- Cu2CrInO4 (C2/m): AM05 (remark: not the ground state) calculated band gap 0.51 eV
- ω-Fe: HSE06 net magnetic moment μ 3.05 μB/atom; vs experiment: Fe (bcc, Im-3m): saturation moment per atom = 2.219 μB (extrapolated to 0 K)
- CdSnS2 (P4/mmm): MS-PBEl near-Fermi-level density of states (DOS, window half-width ≈ 0.2 eV) 0.164 states/eV per atom, average v_F 6.762 10⁵ m/s
- TiNbSe4 (P2/m), -2% biaxial strain in the (001) plane: r²SCAN+D3(BJ) longest center-to-vertex distance in the Ti coordination polyhedron 2.548 Å, strain along the (001) plane normal 1.190 %
- TiAgZnIn (P4mm): r²SCAN mean atomic volume 17.3 Å³/atom
- Ga4AlP4As (Imm2), +1.6% biaxial strain in the (010) plane: PBEsol (remark: without LO-TO splitting) maximum zone-center phonon frequency (no LO-TO splitting) 438 1/cm
- AlBN2 (P3m1), at 2.5 GPa: WC calculated band gap 4.03 eV
- TeO2 (Fdd2), +2% uniaxial strain along [010]: r²SCAN mean atomic volume 15.9 Å³/atom; vs experiment: unstrained TeO2 (P41212): volume = 14.66 Å³/atom (diffraction)
- LaPd4Zn (Cmmm), -3% biaxial strain in the (100) plane: SCAN near-Fermi-level density of states (DOS, window half-width ≈ 0.2 eV) 0.336 states/eV per atom
- Sr2ZnAs2 (P3m1): N12-SX calculated E_g (direct) 0.329 eV
- Al3PNSb (P3m1): PET-OMAD-S (machine-learned potential) mean atomic volume 19.0 Å³/atom
- W2N (P6_3/mmc), +1.6% biaxial strain in the (0001) plane: PBEsol calculated band gap 0.00 eV
- NbMo7 (P4/mmm): HSE06 compression modulus 275 GPa
- OsIr7 (Fm-3m): MS0 mean atomic volume 13.8 Å³/atom
- K2AuCuS2 (C2/m): PBEsol ΔE_f -0.72 eV per atom
- In4PAsSb2 (Pmm2), at 1.5 GPa: r²SCAN mean atomic volume 30.1 Å³/atom
- FeCo3Sn8 (P422): PBEsol isotropic aggregate V_P 4.756 km s⁻¹, aggregate shear-wave velocity V_S 2.677 km s⁻¹, Debye temperature Θ_D from the average sound velocity 340.1 K
- Ge3Si4 (R-3m): r²SCAN mean atomic volume 21.1 Å³/atom
- Rb2AgAlBr6 (Fm-3m): rSCAN (remark: doubtful: it includes the strain energy of another functional's geometry) ΔE_f -1.50 eV per atom
- SrYAl2Ga2 (Imm2): SevenNet-l3i5 (machine-learned potential) aggregate shear-wave velocity V_S 2.162 km s⁻¹, Debye temperature Θ_D from the average sound velocity 259.8 K
- La2AlSi2 (Immm): HSE06 (remark: doubtful: it includes the strain energy of another functional's geometry) ΔE_f -0.72 eV per atom
- gamma-TaNO, -4.5% uniaxial strain along [001], other dimensions held: PBEsol E_strained − E_unstrained 38.78 meV/atom, uniaxial tensile stress (negative in compression) -21.32 GPa
- LaLu3Se4F4 (Imm2): HSE06 (remark: doubtful: the cell and its end members may not have kept one structure) mixing energy relative to LuSeF and LaSeF in the Cmcm structure 25.92 meV/atom
- RuPt (P4/mmm), +1.8% shear strain between [100] and [001]: MACE-MPA-0 (machine-learned potential) E_strained − E_unstrained 2.973 meV/atom, τ 3.612 GPa